- SiP2O7 (P63/m): r²SCAN+rVV10 crystallographic density D$_{x}$ 2.94 g/cm3, decomposition energy (negative if stable) 13 meV atom⁻¹, cohesive energy (E$_{coh}$) 5.70 eV per atom; vs measured: SiP2O7 (AIII, monoclinic, P21/c): density 3.046 g/cm³ (single crystal, X-ray density, X-ray diffraction)
- LaAlBr6 (P-1): hybrid DFT (HSE06) computed VBM–CBM gap 5.02 eV
- NaNb9C6Se6 (P-31m), (0001) surface: the study of adsorption in HSE06+D4 (starting from r²SCAN's structures) adsorption energy of oxygen from HSE06 with the D4 dispersion correction 2.09 eV
- rhombohedral Be1 F6 Ni1 (R$\bar{3}$): r²SCAN+rVV10 magnetic moment 0.00 μB/atom
- trigonal K1 O12 Pb4 V3 (P$\bar{3}$): hybrid DFT (HSE06) E$_{form}$ -1.99 eV per atom
- trigonal As2 Cd1 Li2 Sr1 (P$\bar{3}$m1): r²SCAN+rVV10 magnetic moment 0.00 μB/atom
- orthorhombic Al3 Ge1 Mg1 N5 (Cmc2$_{1}$): HSEsol magnetic moment 0.00 μB/atom
- tetragonal Al1 As2 Li1 Zn1 (P$\bar{4}$m2), (111) slab: DFT (r2SCAN) (remark: may be polar) surface energy γ 1.17 J m-2
- tetragonal La1 P1 Ru2 Zn1 (P4/nmm): DFT (r2SCAN) modulus of rigidity 60 GPa, Young modulus 158 GPa
- monoclinic Ba1 O6 W2 (C2/m), (021) slab: r²SCAN+U (remark: perhaps lowered by a distortion) surface energy γ 0.64 J m-2
- orthorhombic Al1 Ga1 Hf2 (Amm2): DFT (r2SCAN) E$_{form}$ -0.51 eV per atom
- orthorhombic Cs1 Cu2 S4 V1 (Ama2), (010) slab: HSE06, as a correction to r²SCAN+rVV10 HSE06-calculated ionization energy (IE) 4.62 eV, hybrid-functional (HSE06) electron affinity at the most stable facet 2.46 eV
- orthorhombic Ga2 Ge1 Hf1 Lu2 Mg2 O12 (Ibca), ion: Mn2+: a hybrid's calculation of manganese's light (HSE06 ΔSCF on r²SCAN+U's structure, scaled to measurement) luminescence energy of divalent manganese 2.07 eV
- rhombohedral F1 La2 N1 (R$\bar{3}$m): DFT (r2SCAN) crystallographic density D$_{x}$ 7.05 g/cm3, decomposition energy (negative if stable) 60 meV atom⁻¹, cohesive energy (E$_{coh}$) 5.65 eV per atom, DOS at the Fermi level 0.31 per eV per atom
- LaRu2P2 (I4/mmm): DFT (r2SCAN) E$_{form}$ -1.15 eV per atom
- tetragonal Bi1 Ru4 Sc1 Zr2 (I4/mmm): r²SCAN+rVV10 V/N 16.9 Å³/atom